PBEsol gives AlN (at 10 GPa) a G_VRH of 119.8 GPa, an E_VRH of 308.0 GPa, a C11 of 420.9 GPa, a C12 of 179.0 GPa and a C13 of 146.5 GPa. When AlN (P63mc) at ambient pressure is measured, the shear modulus is 128 GPa (isotropic average) and the Young's modulus is 310 GPa (ceramic, 99.8% pure). When AlN (wurtzite, P63mc) at ambient pressure is measured, the C11 is 410 GPa (300 K), the C12 is 149 GPa (298 K) and the C13 is 99 GPa (298 K).

PBEsol predicts that AlBP2 in R3m has a mass density of 2.619 g/cc, a mean nearest-neighbor separation of 2.076 Å, a lattice parameter a of 3.504 Å, a c-axis lattice parameter of 17.84 Å and an avg. 1NN shell distance (P site) of 2.133 Å.

r2SCAN+SOC gives BaZn in Pm-3m an electronic density of states near the Fermi level (within about 0.2 eV) of 0.744 states/eV per atom and a mean Fermi velocity ⟨vF⟩ of 6.273 10⁵ m/s.

PBEsol predicts that CdY in Pm-3m has an average volume per atom of 25.1 Å³ per atom. As measured, it has a volume of 25.72 Å³/atom (diffraction).

PBE+D3(BJ) predicts that ordered Ga0.5Al0.5N in R3m has a hole eff. mass (directional harmonic avg.) of 0.512 m_e.

r2SCAN predicts that wurtzite ZnS in P63mc (-3% biaxial strain in the (11-20) plane) has an electron effective mass m* of 0.21 m_e. Experimentally, unstrained ZnS (P63mc) has an electron mass of 0.28 m_e (experimental value quoted from Madelung's 1992 compilation).

PBEsol gives CdZnS2 in P-4m2 (at 1 GPa) an average volume per atom of 21.6 Å³ per atom.

optB86b-vdW predicts that Os in P6_3/mmc (+1.6% biaxial strain in the (0001) plane, other dimensions held) has an electronic density of states near the Fermi level (within about 0.2 eV) of 0.639 states/eV per atom, a mean Fermi velocity ⟨vF⟩ of 7.513 10⁵ m/s, a directionally averaged bare plasma frequency of 8.148 eV, an unscreened plasma energy in the basal plane of 7.604 eV, a Drude plasma energy ħω_p along the c axis of 9.139 eV and a product of resistivity and electron mean free path, averaged over directions of 5.695 10⁻¹⁶ Ω m².